Simulation summary

With r2SCAN, we obtain for BaAuZn₂Ga (I4mm) a B0 of 60 GPa.
Calculations on In₈AlGaP₆Sb₄ (C2) with PBEsol yield a calculated band gap of 0.00 eV.
With r2SCAN, we obtain for CdMoIr2 (P4/mmm) a D_calc of 15.73 g/cm3, an average nearest-neighbour interatomic distance of 2.723 angstrom, a cell parameter a of 2.842 angstrom, a c of 7.746 angstrom and an average nearest-neighbor distance at the 12-coordinate Cd site of 2.882 angstrom.
Calculations on ZrTe (Fm-3m) with SCAN yield an average DOS within approximately ±0.2 eV of the Fermi level of 0.995 states/eV per atom, an average Fermi velocity of 6.027 10⁵ m/s and a total-energy difference E − E_P-6m2 of 461.3 meV/atom.
With LAK, we obtain for Ta₂Ru₄NiPt (P4/mmm) an average DOS within approximately ±0.2 eV of the Fermi level of 0.752 states/eV per atom.
Calculations on Ga₄TeSe₃ (Cm) (uniaxial strain ε = +2.4% along [010]) with PET-OMat-S+D3(BJ) (machine-learned potential) yield an E_strained − E_unstrained of 3.326 meV/atom and a uniaxial stress (tension positive) of 1.670 GPa.
With LDA, we obtain for Rh₂Pd₃ (R-3m) (at 2 GPa) an average DOS within approximately ±0.2 eV of the Fermi level of 1.726 states/eV per atom.
With r2SCAN+rVV10, we obtain for CaH2O2 (P-3m1) a ΔHf of -2.05 eV per atom. When CaH2O2 (P-3m1) is measured, the formation enthalpy is -986.59 kJ/mol (298 K).
Calculations on Ba2SrScTi2O9 (P-3m1) with MACE-MPA-0 (machine-learned potential) yield an isotropic shear modulus μ (Hill approximation) of 77.08 GPa, a modulus of elasticity (Hill average) of 196.3 GPa, an elastic tensor component C11 of 251.8 GPa, an elastic tensor component C12 of 93.01 GPa, an elastic tensor component C13 of 91.39 GPa and an elastic tensor component C33 of 244.2 GPa.
With PET-OMat-S (machine-learned potential), we obtain for VNi7 (Fm-3m) (+3% biaxial strain in the (001) plane, other dimensions held) an E_strained − E_unstrained of 24.86 meV/atom and a mean biaxial stress (tension positive) of 11.33 GPa.
Calculations on GeBi₂Sb₂S₇ (P3m1) with LDA yield a calculated min. direct gap of 0.154 eV.
Calculations on BaAgPbGa2 (Imm2) with rMS-RPBEl (remark: doubtful: it includes the strain energy of another functional's geometry) yield a ΔHf of -0.37 eV per atom.
With PET-OMAD-S (machine-learned potential), we obtain for Mg₂Sc₂Pd₃Pt₉ (Cm) (Cm-type order, 33% pairs of dissimilar atoms) an energy relative to the ordered I4/mmm structure of 7.027 meV/atom.
With RS-DDH, we obtain for BeHgZn₂S₃Se (Cm) a calculated band gap of 2.28 eV.
Calculations on BaSrNH (Cm) (-1% equibiaxial strain in (010)) with r2SCAN yield a largest N–ligand distance in the first coordination shell of 2.734 angstrom and an out-of-plane strain ε⊥ for the (010) orientation of 0.526 %.
Calculations on C₃H₅NTe₂ (P-1) (at the lattice parameters of C₃H₅NSe₂) with HSE06+D3(BJ) (remark: without LO-TO splitting) yield a highest optical phonon frequency at Γ of 3168 cm-1.
Calculations on C₄H₁₂Br₆O₄Ta₂ (P-1) (-4.5% equibiaxial strain in (001)) with rVV10 (remark: doubtful) yield an electron band mass of 4.10 m0.
Calculations on CdZnO₂ (P3m1) with MACE-MPA-0 (machine-learned potential) yield a ΔHf of -1.31 eV per atom.
With TM, we obtain for CrFePt₂ (C2/m) (remark: doubtful: it includes the strain energy of another functional's geometry) an energy relative to the ordered Pmm2 structure of 7.585 meV/atom.
With PBEsol, we obtain for In5BP2As4 (P4mm) an average volume per atom of 21.0 Å^3/atom.
Calculations on WHf2SSe5 (Cm) (on the lattice of VHf2SSe5) with r2SCAN+D3(BJ) yield an average nearest-neighbour interatomic distance of 2.566 angstrom and an average nearest-neighbor distance at the 6-coordinate W site of 2.560 angstrom.
With PBEsol+DMFT, we obtain for CuAl2-type FeSn₂ (-2.4% equibiaxial strain in (001), other strain components zero) a max. long-lived d moment (PM state) of 0.986 μB, a largest instantaneous d-shell magnetic moment of 1.903 μB and a m*/m_band of 2.603.
With optPBE-vdW, we obtain for C₁₀HgMn₂O₁₀ (P-1) (at 1.5 GPa) a hole effective mass mh* harmonically averaged over directions of 3.885 m0.
Calculations on Ga2AlAs2P (P3m1) with M06-SX yield an average volume per atom of 21.7 Å^3/atom.
With WC, we obtain for Ca₃Zn₃Cd (Imm2) an average volume per atom of 23.9 Å^3/atom.
Calculations on Sb₂InSn (P4/mmm) with HISS yield a B0 of 60 GPa.
With HSE06+D3(BJ), we obtain for Zn₄SbP₃Br₄ (Cm) a calculated min. direct gap of 1.178 eV.
With GW (G0W0 from r2SCAN), we obtain for rocksalt YN (Fm-3m) (+1.6% equibiaxial strain in (110)) a calculated min. direct gap of 1.254 eV. Experiment gives unstrained YN (Fm-3m) a smallest direct gap of 1.45 eV (powder, optical absorption edge).
Calculations on MgCd₃Zn₂Se₆ (Cm) (-1.5% equibiaxial strain in (001)) with sX-LDA yield a calculated band gap of 1.69 eV.
With PBEsol, we obtain for MnZrO₃ (R3c) (+0.75% equibiaxial strain in (0001)) an average volume per atom of 11.9 Å^3/atom.
Calculations on MgYRh2Si2 (P-3m1) with MACE-MPA-0 (machine-learned potential) (remark: without LO-TO splitting) yield a highest optical phonon frequency at Γ of 344 cm-1.
Calculations on C₃H₅N₃O₈ (Cmc2₁) (-0.5% equibiaxial strain in (001)) with rVV10 (remark: doubtful) yield an electron band mass of 6.50 m0.